| crystal | symmetry | case | functional | remark | result | experimental value |
|---|---|---|---|---|---|---|
| KInSe2 | P-3m1, No. 164 | in the KScSe2 lattice | r2SCAN+D3(BJ) | - | calculated bandgap energy 1.76 eV | KInSe2 (C2/c): optical gap = 2.71 eV (at an unstated temperature, from a Tauc plot of absorption, on a film) |
| Al4GeO8 | C2/m | - | MACE-MPA-0 (machine-learned potential) | - | mean atomic volume 10.2 A^3/atom | - |
| CsLiHgTe2 | I-4m2, No. 119 | - | DFT-PBEsol | - | C13 13.18 GPa; C33 28.72 GPa; C44 11.29 GPa; isotropic Poisson ratio (VRH) 0.259; polycrystalline longitudinal sound velocity 2.451 km s⁻¹; transverse wave speed cT in a polycrystalline solid 1.397 km s⁻¹ | - |
| HfIn2Sn | I-4m2, No. 119 | - | DFT-r2SCAN | without LO-TO splitting | highest Γ-point phonon frequency 147 cm^-1 | - |
| Mg2NbIn | P4/mmm, No. 123 | - | DFT-r2SCAN | - | basal-plane resistivity due to electron-phonon scattering at room temperature 12.25 μΩ·cm; phonon contribution to the c-axis resistivity at room temperature 13.89 μΩ·cm; λ 0.126; electron mean free path (EMFP) at room temperature 18.17 nm | - |
| AlNbO4 | F-43m, No. 216 | - | DFT-HSE06 | - | mean atomic volume 23.4 A^3/atom | - |
| Ir2RhAl3 | Cmmm, No. 65 | +2% (001) biaxial strain, out-of-plane dimension fixed | TPSS | - | electronic density of states near the Fermi level (within about 0.2 eV) 0.373 states/eV per atom | - |
| hexagonal close-packed Ti | - | ε = -2.4% along [1-100], all other strain components zero | MEAM (force field) | - | strain energy Es 5.650 meV atom⁻¹; uniaxial stress (tension positive) -4.391 GPa | - |
| δ-GaSe | P63mc | - | r2SCAN+D3(BJ) | - | a-axis length 3.755 Å; c lattice constant 32.19 Å; density 5.027 g/cm3; mean NN distance 2.443 Å; shortest center-to-vertex distance in the Se coordination polyhedron 2.456 Å; longest Se bond length in the first coordination shell 2.456 Å | a = 3.755, c = 31.99 Å (4-layer polytype, crystal structure determination); GaSe (hexagonal, layered): density = 5.03 g/cm³ |
| cubic ZnSe | - | +3% [001] uniaxial strain | DFT-r2SCAN | - | density 5.231 g/cm3; mean NN distance 2.461 Å; shortest center-to-vertex distance in the Zn coordination polyhedron 2.461 Å; longest Zn bond length in the first coordination shell 2.461 Å; strain averaged over the two transverse directions -1.070 % | unstrained ZnSe (cubic, F-43m): density = 5.266 g/cm³ (300 K) |
| CuHg2InSe4 | I-42m, No. 121 | - | DFT-PBEsol | - | mean atomic volume 26.4 A^3/atom | - |
| Zr3MoPd2Si3 | Amm2, No. 38 | - | DFT-HSE06 | - | calculated bandgap energy 0.00 eV | - |